tetragonal Pb₂TiSnO₆ (P4mm) / GGA-PBE (remark: doubtful: it includes the strain energy of another functional's geometry) / formation energy: -1.80 eV/atom
rhombohedral Hf₃WC₄ (R-3m) / SevenNet-0 (machine-learned potential) / formation energy: -0.76 eV/atom
cubic ordered Al₀.₇₅Ga₀.₂₅P (P-43m) / PET-OMat-S (machine-learned potential) / formation energy: -0.58 eV/atom
trigonal Na₄PNI₂ (P3m1) / GGA-PBE / formation energy: -0.68 eV/atom
tetragonal CdSc₂S₄ (I-4) / WC / formation energy: -1.39 eV/atom
monoclinic Hf₅ZrN₆ (P2/m) / GGA-PBEsol / formation energy: -1.98 eV/atom
hexagonal ordered Sn₀.₅Ge₀.₅ (P6₃mc) / PET-MAD-S 1.6 (machine-learned potential) / formation energy: 0.03 eV/atom
rhombohedral BiCu₃S₃ (R-3) / GGA-PBE (remark: doubtful: it includes the strain energy of another functional's geometry) / formation energy: -0.17 eV/atom; vs measured: BiCu3S3 (P212121): formation enthalpy -209.9 kJ/mol (powder, 298 K, EMF with solid electrolyte)
tetragonal ordered Sn₀.₅Ge₀.₅S (P4/mmm) / GGA-PBEsol / formation energy: -0.32 eV/atom
trigonal Pt₃Au₂CuSn₆ (P-3m1) / GGA-PBE / formation energy: -0.35 eV/atom
Hf3AlC (Pm-3m) / GGA-PBEsol / formation energy: -0.51 eV/atom
orthorhombic ordered InSb₀.₈₇₅As₀.₁₂₅ (Fmm2) / LAK (remark: doubtful: it includes the strain energy of another functional's geometry) / formation energy: -0.31 eV/atom
MgCNi3 (Pm-3m) / AM05 (remark: doubtful: it includes the strain energy of another functional's geometry) / formation energy: -0.12 eV/atom
Pt2CoNiSi4 (Pm) / PET-OMat-S (machine-learned potential) / formation energy: -0.58 eV/atom
hexagonal V₃Ga (vanadium-gallium) (P6₃/mmc) / SCAN (remark: doubtful: it includes the strain energy of another functional's geometry) / formation energy: -0.18 eV/atom
tetragonal ordered Ta₀.₅Nb₀.₅C (P4/mmm) / PET-OMat-S (machine-learned potential) / formation energy: -0.58 eV/atom
orthorhombic ordered Sn₀.₅Ge₀.₅O (Cmc2₁) / rev-vdW-DF2 / formation energy: -1.26 eV/atom
hexagonal GaTe (gallium telluride) (P6₃/mmc) / PET-OMAD-S (machine-learned potential) (remark: doubtful: it includes the strain energy of another functional's geometry) / formation energy: -0.15 eV/atom; vs measured: GaTe (C2/m): formation enthalpy -78 kJ/mol (298 K, calorimetry)
B2 CoGa (Pm-3m) / GGA-PBE / formation energy: -0.25 eV/atom; vs measured: formation enthalpy -71 kJ/mol (B2)
monoclinic Mg₅Sn₂O₇ (C2/m) / PBE+D3(BJ) / formation energy: -2.13 eV/atom
hexagonal Co₃Rh (P-6m2) / DFT-LDA (remark: doubtful: it includes the strain energy of another functional's geometry) / formation energy: 0.09 eV/atom
TaTiN2 (P-6) / LAK (remark: doubtful: it includes the strain energy of another functional's geometry) / formation energy: -1.43 eV/atom
rhombohedral ScSbSe₃ (R3m) / PET-OMAD-S+D3(BJ) (machine-learned potential) / formation energy: -0.95 eV/atom
Sm2Fe8Co13B6 (Fm-3m) / GGA-PBE / formation energy: -0.12 eV/atom
cubic Pb₂TiMoO₆ (Fm-3m) / GGA-PBE / formation energy: -1.88 eV/atom
monoclinic PtIrSi₂ (Pm) / SCAN (remark: doubtful: it includes the strain energy of another functional's geometry) / formation energy: -0.84 eV/atom
1T-tantalum ditelluride (P-3m1) / DFT-LDA (remark: doubtful: it includes the strain energy of another functional's geometry) / formation energy: -0.33 eV/atom
tetragonal ZnGeAs₂ (zinc germanium arsenide) (P-4m2) / GGA-PBE / formation energy: -0.14 eV/atom; vs measured: ZnGeAs2 (I-42d): formation enthalpy -73.2 kJ/mol
tetragonal Ca₂TiVO₆ (P4/mmm) / GGA-PBEsol (remark: doubtful) / formation energy: -3.01 eV/atom
hexagonal ordered Ta₀.₅Nb₀.₅N (P-6m2) / optB88-vdW / formation energy: -1.55 eV/atom
orthorhombic ordered HgTe₀.₅S₀.₅ (Fmmm) / PET-MAD-S 1.6 (machine-learned potential) / formation energy: 0.11 eV/atom
VPb3 (Pm-3n) / GGA-PBEsol / formation energy: 0.50 eV/atom